[PET-OMAD-S (machine-learned potential)] BeHfSi in P63/mmc: G_VRH = 123.2 GPa, Hill-averaged Young's modulus = 287.7 GPa, elastic constant C11 = 317.6 GPa, elastic constant C12 = 60.62 GPa, elastic constant C13 = 75.00 GPa, elastic constant C33 = 248.8 GPa
[PET-OMAD-S (machine-learned potential)] AlB2-type ZrB2: G_VRH = 201.2 GPa, Hill-averaged Young's modulus = 463.1 GPa, elastic constant C11 = 512.5 GPa, elastic constant C12 = 48.81 GPa, elastic constant C13 = 129.3 GPa, elastic constant C33 = 356.6 GPa; vs experiment: shear modulus = 220 GPa (ceramic), Young's modulus = 503 GPa (hexagonal), C11 = 567.8 GPa (single crystal, 300 K), C12 = 56.9 GPa (single crystal, 300 K), C13 = 120.5 GPa (single crystal, 300 K), C33 = 436 GPa (hexagonal)
[PET-OMAD-S (machine-learned potential)] alpha-CuGaO2: G_VRH = 55.55 GPa, Hill-averaged Young's modulus = 149.6 GPa, elastic constant C11 = 234.8 GPa, elastic constant C12 = 87.75 GPa, elastic constant C13 = 102.2 GPa, elastic constant C33 = 487.4 GPa
[PET-OMAD-S (machine-learned potential)] chalcopyrite LiGaTe2: G_VRH = 11.51 GPa, Hill-averaged Young's modulus = 30.36 GPa, elastic constant C11 = 36.96 GPa, elastic constant C12 = 19.08 GPa, elastic constant C13 = 25.19 GPa, elastic constant C33 = 40.11 GPa
[EAM (force field)] TiTaCu2 in Fm-3m: G_VRH = 35.61 GPa, Hill-averaged Young's modulus = 98.49 GPa, elastic constant C11 = 148.1 GPa, elastic constant C12 = 136.4 GPa, elastic constant C44 = 92.63 GPa, Poisson's ratio (Voigt–Reuss–Hill average) = 0.383
[GGA-PBEsol] BAlN2 in P-4m2: G_VRH = 179.8 GPa, Hill-averaged Young's modulus = 440.6 GPa, elastic constant C11 = 566.1 GPa, elastic constant C12 = 39.79 GPa, elastic constant C13 = 171.6 GPa
[GGA-PBEsol] LiZnF3 in Pm-3m: G_VRH = 27.76 GPa, Hill-averaged Young's modulus = 74.99 GPa, elastic constant C11 = 150.0 GPa, elastic constant C12 = 50.37 GPa, elastic constant C44 = 18.38 GPa
[PET-OMAD-S (machine-learned potential)] Au, at 6 GPa: G_VRH = 24.46 GPa, Hill-averaged Young's modulus = 70.46 GPa, elastic constant C11 = 215.5 GPa, elastic constant C12 = 188.0 GPa, elastic constant C44 = 35.95 GPa, Poisson's ratio (Voigt–Reuss–Hill average) = 0.440; vs experiment: Au (Fm-3m) at ambient pressure: Young's modulus = 80 GPa, C12 = 166 GPa (single crystal), Poisson's ratio = 0.425 (300 K, fully annealed bulk); Au (cubic, Fm-3m) at ambient pressure: C44 = 42.4 GPa (single crystal, 298 K, adiabatic); Au (fcc, Fm-3m) at ambient pressure: shear modulus = 28.5 GPa, C11 = 186 GPa (single crystal, 298 K)